At the r2SCAN meta-GGA level, calcium metasilicate (CaSiO3) (space group R-3, #148) shows a mean atomic volume of 13 Å^3/atom. As measured, CaSiO3 (P-1) has a volume of 13.36 Å³/atom (diffraction). According to r2SCAN+rVV10, Cu4OI2 (space group P-1, #2) has a mean atomic volume of 21 Å^3/atom. At the r2SCAN+rVV10 level, CrBi3As (space group P-1, #2) shows a mean atomic volume of 28 Å^3/atom. At the r2SCAN meta-GGA level, Tl5Si2 (space group R-3m, #166) shows a mean atomic volume of 28 Å^3/atom. According to r2SCAN meta-GGA, Ni2Pt7 (space group P-31m, #162) has a mean atomic volume of 15 Å^3/atom. According to r2SCAN meta-GGA, RuCu3Si3 (space group P21/m, #11) has a mean atomic volume of 12 Å^3/atom. At the r2SCAN meta-GGA level, Mo2B2O9 (space group P21/c, #14) shows a mean atomic volume of 13 Å^3/atom. At the r2SCAN meta-GGA level, tungsten mononitride (WN) (space group P63mc, #186) shows a mean atomic volume of 10 Å^3/atom. Measurements on WN (P-6m2) find a volume of 10.23 Å³/atom (diffraction). According to r2SCAN+rVV10, FeCrTe5 (space group Pmm2, #25) has a mean atomic volume of 27 Å^3/atom. According to r2SCAN meta-GGA, ScHfSi (space group P4/nmm) has a mean atomic volume of 20 Å^3/atom. According to r2SCAN meta-GGA, Mn8CuAl3B8 (space group P2/m, #10) has a mean atomic volume of 10 Å^3/atom. At the r2SCAN+U level, Ti3SiO6 (space group P21/m, #11) shows a mean atomic volume of 11 Å^3/atom.